Tl4SnS4 (P21/c): theory against experiment

Band gap
- expt.: 2.0 eV
- expt.: 1.31 eV
- calculated, HSE06: 2.14 eV
- calculated, r2SCAN+rVV10: 1.80 eV

Volume
- expt.: 28.52 Å³/atom (293 K, diffraction)
- calculated, r2SCAN+rVV10: 28.22 Å³/atom
- calculated, HSE06: 30.86 Å³/atom

Density
- expt.: 6.9 g/cm³
- calculated, HSE06: 6.36 g/cm³
- calculated, r2SCAN+rVV10: 6.96 g/cm³